First-principles data

In the lab, GdRu2 (P63/mmc) shows a = 5.276, c = 8.904 Å (MgZn2 type (C14)). We ran vdW-DF2 on MgZn2-type GdRu₂ and found that its lattice constant a is 5.399 Å and its lattice constant c is 9.282 Å.
In the lab, Ni2TiGa (Fm-3m) shows a = 5.88 Å (diffraction). We ran DFT (r2SCAN) on Heusler Ni₂TiGa (Fm3̄m) and found that its lattice constant a is 5.833 Å.
As measured, Y3Fe5O12 (Ia-3d) has a = 12.376 Å (garnet, 0 K). We ran PBE+D3 on Y3Fe5O12 (Ia-3d) and found that its lattice constant a is 12.343 Å.
When KCu₄AsS₄ (P2₁) is calculated with PBE+D3, the lattice constant a is 6.433 Å, the lattice constant b is 6.293 Å, the lattice constant c is 9.436 Å and the cell angle β is 102.03 degrees.